Computed values

Q: What does LAK give for NaV2O4 [C2/c]?
A: The net magnetization is 0.43 μB/atom.

Q: What does r2SCAN+rVV10 give for rock-salt strontium sulfide?
A: The cohesive energy is 5.00 eV/atom.
Experimentally, SrS (Fm-3m) has a cohesive energy of 213.7 kcal/mol (rock salt).

Task: estimate the GLLB-SC result for Ba₃O₁₅Sr₂Ti₅ [No. 12] (r2SCAN-optimized structure).
Answer: theoretical band gap 3.80 eV
When Ba0.6Sr0.4TiO3 (alloy, Pm-3m) is measured, the optical gap is 3.1 eV (ceramic, UV-vis absorption).

Task: estimate the RPBE result for sodium bromate (NaBrO₃) [No. 198].
Answer: unit-cell parameter a 7.059 Å
Experimentally, it has a = 6.69 Å (NaClO3 type).

Task: estimate the AM05 result for Ba₂GdInSe₅ [No. 36].
Answer: unit-cell parameter a 4.272 Å, b lattice parameter 18.867 Å and c 13.249 Å
In the lab, it shows a = 4.269, b = 18.79, c = 13.269 Å (153 K, diffraction, on the paper's own axes).

Q: What does PBE0 give for cubic perovskite lithium barium fluoride?
A: The static dielectric constant is 15.6.
Measurements on it find a static permittivity of 11.71 (cubic).

Q: What does HSE give for alpha-tin selenide (after r2SCAN+rVV10 structural relaxation)?
A: The theoretical band gap is 1.04 eV.
In experiments on it, the band gap is 0.88 eV (polycrystal, 95% dense, UV-Vis-NIR reflectance).

Q: What does GGA-PBEsol give for sodium iodide (NaI) [No. 225] (remark: of the electrons alone, at long wavelengths)?
A: The index of refraction is 1.86 and the refractive index anisotropy (Δn) is 0.000.
In the lab, NaI (Fm-3m) shows a refractive index of 1.73 (n infinity, electronic limit, no wavelength).

Task: estimate the BLYP result for AlB2-type zirconium diboride.
Answer: unit-cell parameter a 3.186 Å and c 3.611 Å
Experimentally, ZrB2 (P6/mmm) has a = 3.169, c = 3.53 Å.

Q: What does revTPSS give for rock-salt calcium selenide [No. 225] (remark: without LO-TO splitting)?
A: The ω_max(Γ) is 179 cm-1.
Experiment gives CaSe (Fm-3m) a highest zone-centre phonon of 168 cm⁻¹ (single crystal, infrared reflection).

Q: What does vdW-DF2 give for Ba₂CuO₆Te [No. 12] (remark: it relaxed far from the starting structure; in its own antiferromagnetic order)?
A: The net magnetization is 0.00 μB/atom.

Task: estimate the BEEF-vdW result for hcp Co [P63/mmc].
Answer: shear modulus (isotropic average) 97.2 GPa, orientation-averaged Young's modulus 251 GPa, aggregate Poisson's ratio 0.289, c11 334 GPa, c12 160 GPa and c13 104 GPa
Measurements on Co (P63/mmc) find a shear modulus of 76.532 GPa, a Young's modulus of 207 GPa (hcp, average), a Poisson's ratio of 0.32 (α (hexagonal)), a C11 of 295 GPa (hexagonal, single crystal, 298 K), a C12 of 165 GPa (hcp) and a C13 of 101.9 GPa (α (hcp), single crystal, 298 K, adiabatic).

Q: What does r2SCAN+D3 give for hexagonal InSc₃?
A: The net magnetization is 0.47 μB/atom.
In experiments on it, the saturation moment per atom is 0.03 μB.

Task: estimate the HSE result for cerium vanadate (CeVO₄) [No. 141].
Answer: incompressibility 117 GPa
As measured, CeVO4 (I41/amd) has a bulk modulus of 112 GPa (powder, high-pressure XRD).

Q: What does SCAN give for LaB4 [P4/mbm]?
A: The E_form is -0.60 eV/atom.

Task: estimate the LDA result for paraelectric cesium dihydrogen phosphate.
Answer: longitudinal sound velocity 3.74 km s⁻¹, transverse sound velocity 1.94 km s⁻¹ and Debye temperature (ΘD) 249 K

Task: estimate the r2SCANh result for hcp thallium.
Answer: Debye temperature (ΘD) 93.2 K
Experimentally, it has a Debye temperature of 78.5 K (low-temperature value).

Task: estimate the PBE+D3 result for scheelite-type zirconium germanate.
Answer: unit-cell parameter a 4.890 Å and c 10.613 Å
In experiments on it, a = 4.87, c = 10.57 Å (scheelite type).

Task: estimate the PET-MAD, harmonic, on a structure that the potential relaxed and DFT didn't result for chalcostibite copper antimony disulfide (remark: without LO-TO splitting).
Answer: ω_max(Γ) 327 cm-1
In the lab, CuSbS2 (orthorhombic chalcostibite, Pnma) shows a highest zone-centre phonon of 332 cm⁻¹ (film, Raman spectroscopy).

Task: estimate the BEEF-vdW result for rock-salt TiN [Fm-3m].
Answer: net magnetization 0.00 μB/atom

Q: What does PBE+U give for magnesium chromite (MgCr₂O₄) [No. 227] (remark: in its own antiferromagnetic order)?
A: The net magnetization is 0.00 μB/atom.

Task: estimate the LAK result for geikielite (MgTiO3) [R-3].
Answer: incompressibility 178 GPa
As measured, MgTiO3 (R-3) has a bulk modulus of 161 GPa (single crystal, high-pressure single-crystal X-ray diffraction).

Q: What does PBE0 give for uranium nitride (UN) [No. 225]?
A: The E_form is -1.72 eV/atom.
Experimentally, UN (Fm-3m) has a formation enthalpy of -68.5 kcal/mol, or -1.49 eV/atom (rock-salt (B1), 298 K).

Task: estimate the rev-vdW-DF2 result for potassium hydroxide (KOH) [No. 14].
Answer: E_form -1.42 eV/atom
In experiments on KOH (P21/m), the formation enthalpy is -424.8 kJ/mol (298 K).